AlGaN3Sc [#15] by PET-OMAD-S (machine-learned potential) -> E_f -1.2 eV atom⁻¹
ordered Sn0.75Si0.25S2 [#12] by r2SCAN+rVV10 -> calculated min. direct gap 1.526 eV
SnGeO4 [I-4m2], (100) surface, 3.9 Å film by DFT-r2SCAN -> mean nearest-neighbour distance 1.860 angstrom, film thickness (nucleus to nucleus) 2.505 angstrom, closest atom–atom distance 1.774 angstrom
F4InNa [#166] by SevenNet-0 (machine-learned potential) -> C44 28.00 GPa, ν (Hill average) 0.333, polycrystalline P-wave velocity 4.440 km s⁻¹, vt (polycrystal) 2.223 km s⁻¹, Debye characteristic temperature from elastic data 312.7 K
BFeNi(0 1 0) slab [#46], 10.0 Å film by vdW-DF-cx -> total magnetic moment per atom 0.8 μ_B/atom
costibite CoSbS [Pmn21], Mn substituting for Co, 1 in 8 by DFT-PBE -> electronic density of states near the Fermi level (within about 0.4 eV) 0.319 states/eV per atom, spin polarisation of the electronic states near the Fermi level -18.66 %, net μ_spin per cell 1.291 μ_B, maximum site-projected spin moment 1.454 μ_B
Hf2SSeTe2 [#156], I on the S site, 1 in 4 by LAK -> electronic density of states near the Fermi level (within about 0.4 eV) 0.271 states/eV per atom
GaInPSb [#8] by DFT-HSE06 -> calculated VBM–CBM gap 1.1 eV
Al3BiO6 [#146] by MACE-MPA-0 (machine-learned potential) -> E_f -2.6 eV atom⁻¹
M'-type O4TaY(0 1 0) slab, 16.3 Å film by DFT-PBEsol -> mean nearest-neighbour distance 1.965 angstrom, film thickness (nucleus to nucleus) 15.43 angstrom, closest atom–atom distance 1.845 angstrom
MoW2N3 [P31c], V substituting for W (site 1 of 2), 1 in 12 by DFT-r2SCAN -> a-axis length 4.953 angstrom, c 5.716 angstrom, mean distance between the dopant and its 6 nearest neighbours 2.171 angstrom, change in average atomic volume -0.849 %
ZrTaMoWSi8 [P2] by DFT-PBEsol -> calculated density 7.524 g/cm3, mean nearest-neighbour distance 2.527 angstrom, a-axis length 6.009 angstrom, cell parameter along the b axis 4.739 angstrom, c 6.021 angstrom, cell angle beta (conventional cell) 91.48 degrees
ordered Hf0.5Zr0.5S2(0 1 0) slab [#11], 7.5 Å film by DFT-PBE -> E_vac − E_CBM 4.4 eV
ordered CdS0.5Se0.5 [#115], neutral S antisite on the Se site, 32-atom cell by DFT-r2SCAN -> average outward relaxation of the first-neighbor shell around the defect -0.085 angstrom, largest host-atom relaxation distance 0.085 angstrom
L12 Ag3Mg [#221] by DFT-r2SCAN -> electronic density of states near the Fermi level (within about 0.2 eV) 0.276 states/eV per atom, mean Fermi velocity ⟨vF⟩ 12.79 10⁵ m/s
Cl8Li6Zn [#225], neutral Cl self-interstitial, 30-atom cell by DFT-PBE -> net μ_spin per cell 1 μ_B, maximum site-projected spin moment 0.528 μ_B
NiHfO3 [R-3] by DFT-PBE -> C44 67.64 GPa, frequency of the highest optical mode at Γ in the computed cell 636.3 cm-1, maximum site-projected spin moment 1.572 μ_B, ν (Hill average) 0.321, polycrystalline P-wave velocity 5.481 km s⁻¹, vt (polycrystal) 2.816 km s⁻¹
VPBr [P3m1], sheet, 3 layers by PBE+D3(BJ) -> total magnetic moment per atom 0.3 μ_B/atom
corundum-type In2O3 by PET-OMat-S (machine-learned potential) -> average volume per atom 13 Å3/atom; vs observed: volume = 12.61 Å³/atom (diffraction)
Ge2MoRu [#4] by PET-OMat-S (machine-learned potential) -> average volume per atom 15 Å3/atom
Cu3In2O6Sc [#12], neutral Sc antisite on the In site, 36-atom cell, from the pure elements by DFT-PBEsol -> E_f -5.0 eV
GeSi5(1 0 0) slab [#44], 3.9 Å film, hydrogen-capped by DFT-PBE -> E_vac − E_CBM 2.8 eV
NbRu4TaTi2 [#166], neutral Ru antisite on the Ta site, 32-atom cell by DFT-r2SCAN -> electronic density of states near the Fermi level (within about 0.4 eV) 0.720 states/eV per atom
Ag2CuAl2, (001) film, about 9 Å thick ({110} on the underlying tetragonal axes), with Au for the outermost Ag by DFT-r2SCAN -> calculated VBM–CBM gap 0.0 eV
CGe4Si3(11-20) slab [#156], 5.6 Å film by DFT-r2SCAN -> electronic density of states near the Fermi level (within about 0.2 eV) 0.225 states/eV per atom
AlAsBa2, (010) surface slab, about 8 Å thick (on the ordered crystal's own axes) by DFT-PBE -> a-axis length 4.341 angstrom, cell parameter along the b axis 12.38 angstrom, mean nearest-neighbour distance 3.024 angstrom, separation of the outermost nuclei along the surface normal 5.180 angstrom
Sn3S2Se4 [R3], sheet, 2 layers by r2SCAN+D3(BJ) -> calculated VBM–CBM gap 1.2 eV
K2Mg5Sn3 [I4/mmm], Au substituting for Mg (14-fold site), 20% Au by DFT-PBE -> electronic density of states near the Fermi level (within about 0.4 eV) 0.401 states/eV per atom
Sb2Se2Te [#160], isolated sheet, 2 layers by DFT (LDA) (remark: doubtful) -> ionization potential 4.9 eV
NaAlAsI [Fmmm] by HSE06@PBE -> calculated min. direct gap 2.085 eV
C5GeSi5Sn [#8], neutral Si vacancy (site 5 of 5), 36-atom cell, from the pure elements by DFT-PBE (remark: doubtful: it includes the strain energy of another functional's geometry) -> E_f -0.8 eV
AsB [#194], isolated sheet, 2 layers by HSE03 -> calculated min. direct gap 0.532 eV; vs observed: bulk AsB (F-43m): smallest direct gap = 4.12 eV (298 K, ellipsometry)